Calculated properties

cesium hexaiodostannate in Fm$\bar{3}$m, (111) surface plane, 13.3 Å film / PBE / ionization energy 5.62 eV; vs expt.: Cs2SnI6 (Fm-3m): ionisation energy 5.94 eV (powder, 300 K, UPS)
Pb3Br4Cl2, sheet / HSE06 / ionization energy 7.76 eV
ordered WS$_{1.5}$Te$_{0.5}$ in Pmn2$_{1}$, two-dimensional crystal, 1 layer / r2SCAN+rVV10 (remark: doubtful) / ionization energy 5.03 eV
zinc-blende GaAs in F-43m, (110) surface, 4.1 Å film / PBE / ionization energy 5.22 eV; vs expt.: ionisation energy 5.56 eV ((110) face)